{"compound": "orthorhombic NbPtGe", "space_group": "No. 62", "method": "HSEsol", "calculated band gap [eV]": 0.00, "experiment": "band gap = 0 eV (metallic, no gap)"}
{"compound": "trigonal RbAg₃Se₂", "space_group": "No. 164", "method": "r²SCAN", "calculated band gap [eV]": 2.00}
{"compound": "tetragonal ScHfCu (110)", "space_group": "No. 107", "system": "4.4 Å film", "method": "PBEsol", "calculated band gap [eV]": 0.00}
{"compound": "orthorhombic Hf₄Zr₃Ti (010)", "space_group": "No. 31", "system": "12.6 Å film", "method": "HSE06", "calculated band gap [eV]": 0.00}